Calculated properties

At the PET-OMat-S+D3(BJ) (machine-learned potential) level, PbBi₆Te₁₀ (#166) shows a volume of 33.7 Å³/atom. In experiments on it, the volume is 33.75 Å³/atom (diffraction).
According to LDA, SnGePb14 (P-4m2) has an energy of formation of 0.21 eV/atom.
According to SevenNet-l3i5 (machine-learned potential), Sn6PbSi3 (Cm) (-4.5% uniaxial strain along [100]) has an energy relative to the unstrained cell of 9.305 meV/atom and a uniaxial stress, positive in tension of -2.012 GPa.
At the WC level, ordered ZnS₀.₆Se₀.₂Te₀.₂ (#44) (under biaxial strain of -1.5% in the (001) plane, other dimensions fixed) shows a mean electron mass of 0.14 m_e.